Mg2Cd2CaZnSe6 (space group Cm) | DFT (r2SCAN) | cell volume per atom: 28 Å³ per atom
Mn3OF5 (space group P-1), (001)-plane biaxial strain: +3% | DFT-PBEsol (remark: not the ground state) | cell volume per atom: 12 Å³ per atom
lutetium gallium germanide LuGaGe (space group Imma) | DFT-PBE | cell volume per atom: 20 Å³ per atom
PbSnSSe (space group P4/mmm) | DFT-PBEsol | cell volume per atom: 26 Å³ per atom
antifluorite K2O (space group Fm-3m) | PET-OMAD-S (machine-learned potential) | cell volume per atom: 21 Å³ per atom [expt.: volume = 22.22 Å³/atom (diffraction)]
Fe4Co3 intermetallic (space group R3), 5 GPa | DFT-PBE | cell volume per atom: 11 Å³ per atom
γ-SnF2 (space group P41212) | PET-OMat-S (machine-learned potential) | cell volume per atom: 19 Å³ per atom [expt.: SnF2 (P212121): volume = 18.11 Å³/atom (diffraction)]
VMoSe3Te (space group P3m1) | rev-vdW-DF2 | cell volume per atom: 21 Å³ per atom
ordered Si0.5Ge0.5 (space group P-6m2), (10-10)-plane biaxial strain: -1.5% | DFT-PBEsol | cell volume per atom: 21 Å³ per atom
bcc Sn (space group Im-3m), 0.5 GPa | MACE-MPA-0 (machine-learned potential) | cell volume per atom: 27 Å³ per atom [expt.: Sn (I41/amd) at ambient pressure: volume = 27.06 Å³/atom (298 K, diffraction)]
cubic GeTe | DFT-PBE | cell volume per atom: 27 Å³ per atom [expt.: volume = 27.16 Å³/atom (diffraction)]
KNbO3 (space group P4mm) | MACE-MPA-0 (machine-learned potential) | cell volume per atom: 14 Å³ per atom [expt.: volume = 12.98 Å³/atom (diffraction)]
γ′-Fe4C | DFT-PBEsol | cell volume per atom: 10 Å³ per atom
2H-CrSe2 | r2SCAN+rVV10 | cell volume per atom: 19 Å³ per atom
CuInGeSe4 (space group I-4), (001)-plane biaxial strain: -2% | AM05 | cell volume per atom: 25 Å³ per atom
tetragonal LaOF | PET-OMat-S+D3(BJ) (machine-learned potential) | cell volume per atom: 16 Å³ per atom [expt.: volume = 16.32 Å³/atom (diffraction)]